Computed values

DFT-PBE run on Ag2BaTiS4 in Fddd finished: formation enthalpy = -1.09 eV/atom
r2SCAN+rVV10 run on TlB3O6 in C2, monoclinic finished: formation enthalpy = -2.12 eV/atom
vdW-DF3-opt2 run on HoAu6 in R-3, rhombohedral finished: formation enthalpy = -0.44 eV/atom
r2SCAN+U run on RbNaCr2O4 in R-3m finished: formation enthalpy = -2.13 eV/atom
DFT-HSE06 run on Fe2IrTcO8 in P2, monoclinic finished: formation enthalpy = -1.29 eV/atom
DFT-PBE run on Ni2BeSi in Fm-3m finished: formation enthalpy = -0.52 eV/atom
DFT-PBE run on KNa2BO3 in Pmmn, orthorhombic finished: formation enthalpy = -1.96 eV/atom
DFT-r2SCAN run on SrAg2Si2 in I4/mmm finished: formation enthalpy = -0.31 eV/atom
r2SCAN+U run on Pb2Fe2O5 in I-4m2, tetragonal finished: formation enthalpy = -1.46 eV/atom
r2SCAN+rVV10 run on BaCrP in P4/nmm, tetragonal finished: formation enthalpy = -0.81 eV/atom
r2SCAN+U run on MgV2F6 in P-31m finished: formation enthalpy = -3.25 eV/atom
r2SCAN+U run on chromatite (CaCrO4) finished: formation enthalpy = -2.46 eV/atom; vs measured: formation enthalpy -1402 kJ/mol, or -2.422 eV/atom (powder, 298 K, solid/gas equilibrium)
r2SCANh run on Y2V2O3S2 in I4/mmm finished: formation enthalpy = -2.78 eV/atom
DFT-r2SCAN run on Mn6BeB2 in I4/mcm, tetragonal finished: formation enthalpy = -0.20 eV/atom
DFT-HSE06 run on Bi2Mn2S5 in R-3m, rhombohedral finished: formation enthalpy = -0.68 eV/atom
HSEsol run on SrMgZnN2 in P21/c finished: formation enthalpy = -0.61 eV/atom